DFT results

DFT-r2SCAN predicts that orthorhombic AlAuAg14 in Amm2 has a N(EF) of 0.25 per eV per atom.
DFT-r2SCAN gives rhombohedral HfIn3Na3S8 in R-3m an In NQCC (absolute value) of 37.0 MHz, a highest-frequency In NQR line of 6.17 MHz, an electric field gradient Vzz at Hf of 2.18 ×10²¹ V/m², an electric field gradient asymmetry η at the hafnium nucleus of 0.00, a Hf NQCC (absolute value) of 177 MHz and a highest-frequency Hf NQR line of 38.0 MHz.
DFT-r2SCAN predicts that triclinic V3Cu5KO13 in P-1 has a V/N of 11.9 Å³ per atom. When it is measured, the volume is 12.09 Å³/atom (diffraction).
DFT-r2SCAN predicts that LaNi2Rh3 in P6/mmm has a K0 of 176 GPa.
DFT-r2SCAN gives La3MnGaS7 in P63 a band gap pressure coefficient of 0.0 meV/GPa, a calculated bandgap volume deformation potential αV of 0.00 eV, a calculated hydrostatic deformation potential of the lowest direct gap (dE/d ln V) of -0.25 eV, a normalized volume derivative of the magnetic moment, (V/M)(dM/dV) of 0.17 and a bulk modulus of 58.8 GPa.
r²SCAN+rVV10 predicts that C15H13FO3S in P-1 has a V/N of 9.3 Å³ per atom.
DFT-HSE06 predicts that triclinic C15H19NO2 in P-1 has a calculated band-gap energy of 5.74 eV.
DFT-r2SCAN predicts that monoclinic NbFr2F6 in C2/m has an average QTAIM charge of Fr of 0.95 e, an average QTAIM charge of Nb of 2.70 e and an average QTAIM charge of F of -0.77 e.
GW (G0W0@r²SCAN) gives alpha-Si3N4 in P31c a calculated band-gap energy of 7.01 eV. When it is measured, the optical gap is 5.6 eV (powder, diffuse reflectance edge).
r²SCAN+rVV10 predicts that monoclinic HoRbBr4 in C2/c has a n(Rb 4p) per atom summed over filled states of 6.0, a DOS-weighted average of E − E_VBM over occupied Rb 4p states of -9.11 eV, a n(Ho 5d) per atom summed over filled states of 1.7, a n(Br 4p) per atom summed over filled states of 5.5 and a DOS-weighted average of E − E_VBM over occupied Br 4p states of -1.15 eV.
DFT-r2SCAN gives tetragonal AgScLa2O in P4/mmm a R(450 nm) of 44 %, a R(550 nm) of 61 %, a R(633 nm) of 60 % and a R(650 nm) of 58 %.
DFT-r2SCAN predicts that tetragonal AlPd6Mg in P4/mmm has a real permittivity ε′ at 633 nm of -6.0 and an imaginary part of the dielectric constant at a wavelength of 633 nm of 23.
DFT-r2SCAN gives tetragonal ordered Ni3Ge0.5Si0.5 in P4/mmm an electric field gradient Vzz at Ge of -0.30 ×10²¹ V/m², an electric field gradient asymmetry η at the germanium nucleus of 0.00, a Ge NQCC (absolute value) of 1.43 MHz, a highest-frequency Ge NQR line of 0.239 MHz, an electric field gradient Vzz at Si of -0.43 ×10²¹ V/m² and an electric field gradient asymmetry η at the silicon nucleus of 0.00.
DFT-r2SCAN predicts that Ta2Pd9Ag in P4/mmm has a calculated band-gap energy (incl. SOC) of 0.00 eV.
DFT-r2SCAN gives TiPd8Sb2 in C2/m a Sb NQCC (absolute value) of 96.1 MHz and a highest-frequency Sb NQR line of 27.7 MHz.
GW (G0W0@r²SCAN) gives trigonal Ho2O2CN2 in P-3m1 (remark: 4f levels left out) a calculated direct band gap of 5.99 eV, a spectral weight of the quasiparticle peak at the VBM of 0.79 and a Z_CBM of 0.86.
DFT-r2SCAN gives monoclinic Pd2YLa in P21/m a color coordinate L* of 76, a CIE a* of -1, a CIELAB b* of 8 and a CIELAB chroma C* of 8.
DFT-r2SCAN gives Pm2O3 in Ia-3 an average electron effective mass of 0.56 m₀.
DFT-r2SCAN predicts that tetragonal ScKCl2F2 in P4/mmm has an effective mass of holes in the a–b plane of 1.8 m₀ and a c-axis hole mass mh,c of 2.7 m₀.
r²SCAN+rVV10 gives orthorhombic InSb2Te4 in Cmcm an interband ε2 at 0.5 eV of 41, an interband ε2 at 0.75 eV of 45, an interband ε2 at 1 eV of 40, an interband ε2 at 1.25 eV of 41, an interband ε2 at 1.5 eV of 38 and an interband ε2 at 2 eV of 37.
r²SCAN shifted to the HSE06 gap gives monoclinic TiPb2F8 in C2/m a refractive index at 589 nm for light polarized along b of 1.71, a refractive index approximately perpendicular to (001) at a wavelength of 589 nm of 1.74 and a refractive index at 589 nm in a direction 8° from the a axis of 1.75.
DFT-r2SCAN predicts that ScAu6In in C2/m has a color coordinate L* of 84, a CIE a* of 1, a CIELAB b* of 5 and a CIELAB chroma C* of 5.
r²SCAN with spin–orbit coupling predicts that rhombohedral BeTe in R-3m has a r2SCAN+SOC band gap of 2.02 eV. Measurements on BeTe (F-43m) find a band gap of 2.8 eV.
DFT-r2SCAN predicts that Ti2Rh2In3 in R-3m has an interband ε2 at 0.5 eV of 23, an interband ε2 at 0.75 eV of 21, an interband ε2 at 1 eV of 22, an interband ε2 at 1.25 eV of 24, an interband ε2 at 1.5 eV of 32 and an interband ε2 at 2 eV of 18.
DFT-r2SCAN predicts that SrMgGaAl2 in Imm2 has a n(Ga 4s) per atom summed over filled states of 1.3, a Ga 4s-band center vs. EF (occupied states) of -6.68 eV, a n(Ga 4p) per atom summed over filled states of 2.9, a Ga 4p-band center vs. EF (occupied states) of -2.31 eV, a n(Al 3p) per atom summed over filled states of 2.6 and an Al 3p-band center vs. EF (occupied states) of -2.61 eV.
r²SCAN shifted to the HSE06 gap gives monoclinic WCuLi4O6 in C2 a refractive index at 589 nm at 34° to the c axis of 1.96, a refractive index at 589 nm for light polarized along b of 2.01 and a refractive index at 589 nm in a direction 17° from the a axis of 2.14.
DFT-r2SCAN predicts that monoclinic Mn2MoP12 in C2/c has a K0 of 149 GPa.
r²SCAN+rVV10 predicts that trigonal Bi2EuCa2 in P-3m1 has an effective mass of holes in the a–b plane of 11 m₀ and a c-axis hole mass mh,c of 29 m₀.
r²SCAN+U predicts that triclinic NiFe3Cr2P6O24 in P1 has an effective electron mass at 4° to the a direction of 34 m₀.
DFT-r2SCAN gives tetragonal Ga6NiBa in P4/mmm a n(Ba 5p) per atom summed over filled states of 5.9, a Ba 5p-band center vs. EF (occupied states) of -13.40 eV, a n(Ni 3d) per atom summed over filled states of 8.9, a Ni 3d-band center vs. EF (occupied states) of -1.90 eV, a n(Ga 4s) per atom summed over filled states of 1.1 and a Ga 4s-band center vs. EF (occupied states) of -6.50 eV.
DFT-HSE06 predicts that rhombohedral YbCaAsCl in R3m has a calculated band-gap energy of 1.26 eV.
r²SCAN+rVV10 predicts that monoclinic C14H18N4O2S2Si in C2 has an average QTAIM charge of N of -1.56 e, an average QTAIM charge of H of 0.06 e, an average QTAIM charge of Si of 3.30 e, an average QTAIM charge of C of 0.29 e, an average QTAIM charge of O of -1.36 e and an average QTAIM charge of S of 0.28 e.